According to PBEsol, Bi2OS2 [Ibam] has a lowest optical phonon at the zone centre (negative if imaginary) of -31.84 cm⁻¹, a mean electronic relative permittivity of 14.98 and a long-wavelength refractive index (mean over directions) of 3.871.
At the optB88-vdW level, white tin (Sn) shows a volume of 29 Å³ per atom. Experimentally, it has a volume of 27.06 Å³/atom (298 K, diffraction).
According to r2SCAN, trigonal BaSi2 [P-3m1] (-2.25% biaxial strain in the (11-20) plane) has a lattice constant a of 4.001 Å, a lattice constant c of 5.257 Å, a density of 4.335 g/cm³, a mean distance to the nearest neighbour of 2.678 Å, a shortest distance from Si to its first shell of neighbours of 2.393 Å and a longest distance from Si to its first shell of neighbours of 2.426 Å. In the lab, BaSi2 (high-pressure form, EuGe2 type, P-3m1) shows a density of 4.26 g/cm³. In the lab, unstrained BaSi2 (P-3m1) shows a = 4.065, c = 5.347 Å (polycrystal, powder XRD).
At the PBEsol level, Ba2OTe [P4/nmm] shows a calculated smallest direct gap of 1.680 eV. Experimentally, it has an optical gap of 2.93 eV (for light polarised perpendicular to c, at an unstated temperature, by optical absorption, on a thin flake of a single crystal).